Crystal, Space group, Method, Result, experiment
YIn3O6, R3, DFT-PBEsol, "mass per unit volume 6.671 g cm⁻³; nearest-neighbor distance averaged over all atoms 2.144 Å; unit-cell parameter a 5.571 Å; unit-cell edge length c 14.71 Å; ⟨d_NN⟩ (Y site, 6-fold coordination) 2.271 Å", -
Ta6AlSiC4, P-6m2, DFT-PBEsol, mass per unit volume 12.78 g cm⁻³; nearest-neighbor distance averaged over all atoms 2.279 Å; unit-cell parameter a 3.094 Å; unit-cell edge length c 18.63 Å; average distance from the Ta site to the atoms in its nearest-neighbour shell 2.194 Å, -
AlScCl6, R3, PBE+D3(BJ), "mass per unit volume 2.473 g cm⁻³; nearest-neighbor distance averaged over all atoms 2.357 Å; unit-cell parameter a 6.153 Å; unit-cell edge length c 17.49 Å; ⟨d_NN⟩ (Al site, 6-fold coordination) 2.339 Å", -
SrMg2Sb2, P-3m1, DFT-PBE, "mass per unit volume 4.092 g cm⁻³; nearest-neighbor distance averaged over all atoms 2.995 Å; unit-cell parameter a 4.751 Å; unit-cell edge length c 7.883 Å; ⟨d_NN⟩ (Sb site, 4-fold coordination) 2.900 Å", "density = 4.2 g/cm³ (Al2CaSi2 type, X-ray density), a = 4.7, c = 7.83 Å (diffraction)"
HfTi, Pm-3m, DFT-PBEsol, mass per unit volume 9.951 g cm⁻³; nearest-neighbor distance averaged over all atoms 2.906 Å; unit-cell parameter a 3.355 Å; smallest separation between any titanium atom and another atom 2.906 Å, -
Nb2CN, P3m1, DFT-PBEsol, mass per unit volume 8.233 g cm⁻³; nearest-neighbor distance averaged over all atoms 2.188 Å; unit-cell parameter a 3.015 Å; unit-cell edge length c 16.28 Å, -
SrCaHf2O6, P4/mmm, DFT-PBE, "mass per unit volume 6.895 g cm⁻³; nearest-neighbor distance averaged over all atoms 2.225 Å; unit-cell parameter a 4.120 Å; unit-cell edge length c 8.239 Å; ⟨d_NN⟩ (Hf site, 6-fold coordination) 2.060 Å", -
MoTiN2, C2, DFT-PBEsol, mass per unit volume 7.446 g cm⁻³; nearest-neighbor distance averaged over all atoms 2.069 Å; unit-cell parameter a 5.188 Å; cell length b 9.110 Å; unit-cell edge length c 5.166 Å; conventional unit cell angle β 109.7 °, -